[DFT-HSE06] K2HgSiSe4 (I-42m), +2.4% uniaxial strain along [001]: calculated direct band gap = 2.663 eV
[SevenNet-0 (machine-learned potential)] MgMnPt₂ (Pmmm, orthorhombic): Hill-averaged shear modulus G_H = 22.66 GPa, Young's modulus (Voigt–Reuss–Hill average) = 64.56 GPa, Hill-averaged Poisson ratio = 0.424, longitudinal sound velocity v_l (polycrystalline) = 3.739 km/s, v_t (polycrystal) = 1.356 km/s, elastic-constant Debye temperature T_D = 182.7 K
[mBEEF] AlLa₇ (Fm-3m, cubic): E_f = -0.06 eV/atom
[PET-OMAD-S+D3(BJ) (machine-learned potential)] Hg₇S₆Se (R3m, rhombohedral) (remark: without LO-TO splitting): top zone-centre optical mode = 294 cm⁻¹
[DFT-PBEsol] CrTi₇ (Cmmm, orthorhombic): bulk modulus B = 122 GPa
[MACE-MPA-0 (machine-learned potential)] ordered In₀.₁₂₅Ga₀.₃₇₅Al₀.₅P (R3m, rhombohedral): E_f = -0.49 eV/atom
[PBEsol+DMFT] L12 Pd3Sn (Pm-3m), +1.2% biaxial strain in the (001) plane: maximum long-time d-shell magnetic moment in the paramagnetic phase = 0.019 Bohr magnetons, largest instantaneous d-shell magnetic moment = 0.675 Bohr magnetons, quasi-particle mass in units of the bare band mass = 1.027
[DFT-PBEsol] Ca₃PbSn₂Te₆ (C2/m, monoclinic), +1% (001) biaxial strain, out-of-plane dimension fixed (remark: without LO-TO splitting): top zone-centre optical mode = 161 cm⁻¹
[OFR2] AgAlCd₂Te₄ (I-42m, tetragonal), under 1.5 GPa: calculated bandgap energy = 1.26 eV
[OFR2] Hf₂N₃Ru (I4/mmm, tetragonal): E_f = -1.31 eV/atom
[DFT (LDA)] BeBi₄CdGe₂ (I-4, tetragonal): near-Fermi-level density of states (DOS, window half-width ≈ 0.2 eV) = 0.139 states/eV per atom
[PET-OMat-S (machine-learned potential)] ordered MnS₀.₂₅Te₀.₇₅ (R3m, rhombohedral) (remark: not the ground state; without LO-TO splitting): top zone-centre optical mode = 275 cm⁻¹
[DFT-HSE06] La₂O₆SrZr (R-3, rhombohedral): calculated bandgap energy = 5.46 eV
[DFT-r2SCAN] Ag₂Cl₆SnSr (R3, rhombohedral): volume = 27.7 Å³/atom
[PET-OMat-S+D3(BJ) (machine-learned potential)] Al₃NP₂ (P3m1, trigonal): lowest zone-centre optic mode frequency (negative when imaginary) = 84.21 cm⁻¹
[OFR2] AlCo₃ (Fm-3m, cubic): volume = 11.0 Å³/atom
[DFT-PBEsol] Fe₂Si (P-3m1, trigonal), [0001]–[11-20] shear strain: +2.25%: total magnetic moment per atom = 0.67 μ_B/atom
[sX-LDA] chalcopyrite As₂MgSi, biaxially strained by -1% in the (110) plane: calculated direct band gap = 1.474 eV [experiment: unstrained As2MgSi (I-42d): band gap 1.83 eV]
[DFT-PBEsol] CaO₆V₂ (C2/m, monoclinic): volume = 14.5 Å³/atom
[HISS] AuCa₂Co₃ (R-3m, rhombohedral), biaxially strained by +1% in the (10-10) plane: volume = 19.9 Å³/atom
[HSE12] Nb₂RhV (P4/mmm, tetragonal): calculated bandgap energy = 0.00 eV
[DFT-r2SCAN] Al₉HfNbW (Fmm2, orthorhombic): volume = 15.8 Å³/atom
[DFT-r2SCAN] NaLa2TaSO5 (Pc): highest phonon frequency at q = 0 for the cell used in the calculation = 735.1 cm⁻¹, mixing enthalpy with respect to P21/c NaLa₂TaO₆ and P21/c NaLa₂TaS₆ = 35.92 meV atom⁻¹
[PET-OMat-S (machine-learned potential)] Li₂Ta₃ (I4/mmm, tetragonal), in the Ta₃Cu₂ lattice (remark: without LO-TO splitting): top zone-centre optical mode = 464 cm⁻¹
[HSEsol] Ni₄PdPt₃ (I4/mmm, tetragonal): total magnetic moment per atom = 0.75 μ_B/atom
[PET-MAD-S 1.6 (machine-learned potential)] BGa₃In₂Sb₆ (Pmm2, orthorhombic) (remark: without LO-TO splitting): top zone-centre optical mode = 484 cm⁻¹
[DFT-r2SCAN] Al₂GaIn₃P₆ (C2/m, monoclinic): E_f = -0.16 eV/atom
[DFT-PBEsol] AgAuCaSr (Amm2, orthorhombic): bulk modulus B = 41 GPa
[rVV10] BrI₅P₃Rh₃ (P31m, trigonal): bulk modulus B = 41 GPa
[r2SCAN+D4] ordered SrS₀.₇₅Se₀.₂₅ (P4/mmm, tetragonal), under 0.5 GPa: static k value = 10.3
[MACE-MPA-0 (machine-learned potential)] Heusler Co₂GaMn (Fm-3m, cubic), uniaxial strain ε = -0.8% along [110]: strain-induced change in total energy = 0.573 meV atom⁻¹, applied uniaxial stress (σ > 0 for tension) = -1.922 GPa
[DFT (LDA)] AgPd₂V (P4/mmm, tetragonal): E_f = -0.19 eV/atom